At the PBEsol level, Ir3Pd (Pm-3m) shows a lowest optical phonon frequency at Γ (imaginary shown as negative) of 111.9 cm⁻¹.
According to PBEsol, Pb₂ZrSnO₆ (P4mm) has a lowest optical phonon frequency at Γ (imaginary shown as negative) of -63.97 cm⁻¹.
According to PBEsol+D3(BJ), ZnO (F4̄3m) (+2% biaxial strain in the (111) plane, other dimensions held) has a lowest optical phonon frequency at Γ (imaginary shown as negative) of 392.7 cm⁻¹.
According to r2SCAN, ordered Ga₀.₅Al₀.₅N (R3m) (+3% biaxial strain in the (0001) plane) has a lowest optical phonon frequency at Γ (imaginary shown as negative) of 189.1 cm⁻¹.
According to PBE, Al₂NP (P3m1) has a lowest optical phonon frequency at Γ (imaginary shown as negative) of 148.1 cm⁻¹.
According to LDA, matlockite (PbFCl) (P4/nmm) (-2.25% biaxial strain in the (001) plane, other dimensions held) has a lowest optical phonon frequency at Γ (imaginary shown as negative) of 59.35 cm⁻¹.
According to PBEsol, LuTaO₄ (Cmmm) has a lowest optical phonon frequency at Γ (imaginary shown as negative) of -60.90 cm⁻¹ and a mean electronic dielectric constant ε∞ of 4.883. When LuTaO4 (M'-type fergusonite, P2/a, P2/c) is measured, the electronic permittivity is 4.18 (ceramic, 300 K, infrared reflectivity fit).
At the PBE level, AlTaO₄ (R3̄m) shows a lowest optical phonon frequency at Γ (imaginary shown as negative) of -120.4 cm⁻¹.